Calculated properties

formula  space group  case  method  remark  result  measured
Cd₂B₂O₅  P1̄  -  PBE  -  lattice constant a 3.525 Å; lattice constant b 6.466 Å; lattice constant c 10.07 Å; density 4.915 g/cm³; mean distance to the nearest neighbour 1.567 Å; shortest distance from Cd to its first shell of neighbours 2.223 Å  a = 3.449, b = 6.36, c = 9.95 Å (X-ray structure determination, on the paper's own axes)
YCo₂Pb₂  I4/mmm  -  PBEsol  -  density 10.14 g/cm³; mean distance to the nearest neighbour 2.684 Å; lattice constant a 4.335 Å; lattice constant c 10.82 Å; mean distance from the Pb site to its 5 nearest neighbours 2.584 Å  -
In3P2Sb  I-4m2  -  PBE  without LO-TO splitting  top optical phonon 289 cm-1  In3P2Sb (alloy, F-43m): highest zone-centre phonon = 295 cm⁻¹ (film, room-temperature Raman scattering)
CeB₃C₃  R3m  -  PBEsol  -  volume 9.4 Å³/atom  -
Fe₃PdN  Pm3̄m  under biaxial strain of +3% in the (001) plane, other dimensions fixed  PBEsol  -  mean distance to the nearest neighbour 2.088 Å; shortest distance from Fe to its first shell of neighbours 1.900 Å; longest distance from Fe to its first shell of neighbours 1.957 Å  -
ZnGePAs  R3m  under 2 GPa  PBE+D3(BJ)  -  lattice constant a 3.894 Å; lattice constant c 18.94 Å; density 4.885 g/cm³; mean distance to the nearest neighbour 2.332 Å; mean distance from the Zn site to its 3 nearest neighbours 2.295 Å  -
Co₃In₂Bi₂  C2/m  -  r2SCAN  -  density of states within about 0.2 eV of the Fermi level 0.444 states/eV per atom; spin polarisation near the Fermi level -1.49 %; largest spin moment on one atom 1.718 μB  -
Li₂PbO₃  C2/c  -  PBEsol  -  lowest optical phonon at the zone centre (negative if imaginary) 83.23 cm⁻¹  -
NiAg₃  Pm3̄m  -  EAM (force field)  -  shear modulus (Hill average) 40.77 GPa; Young's modulus (Hill average) 109.7 GPa; elastic constant C11 148.8 GPa; elastic constant C12 103.1 GPa; elastic constant C44 60.04 GPa; Poisson's ratio (Hill average) 0.345  -
anatase TiO₂  -  under biaxial strain of -1.2% in the (001) plane  PBE  without LO-TO splitting  top optical phonon 629 cm-1  unstrained TiO2 (anatase, I41/amd): highest zone-centre phonon = 639 cm⁻¹ (powder, Raman)
cubic BaTiO₃  -  under biaxial strain of +0.75% in the (110) plane  PBE  -  volume 13.2 Å³/atom  unstrained BaTiO3 (Pm-3m): volume = 12.86 Å³/atom (diffraction)
Ti₃Nb₃Al₂C₄  P3m1  [112̄0] axis strained by +2%, remaining dimensions unchanged  PBE  -  theoretical band gap 0.00 eV  -
ordered Ta₀.₅Nb₀.₅Al₃  C2/m  -  MACE-MPA-0 (machine-learned potential)  -  lowest optical phonon at the zone centre (negative if imaginary) 149.2 cm⁻¹  -
Au2O2Se  I4/mmm  on the lattice of Bi2O2Se  r2SCAN  -  theoretical band gap 0.00 eV  -
GeSi₂N₄  Pm  uniaxial strain ε = -1.5% along [010]  PBEsol  -  lattice constant a 7.764 Å; lattice constant b 2.922 Å; lattice constant c 7.790 Å; density 3.998 g/cm³; mean distance to the nearest neighbour 1.745 Å; shortest distance from Si to its first shell of neighbours 1.722 Å  -
Ba₂NF  P3̄m1  -  r2SCAN  -  volume 22.2 Å³/atom  -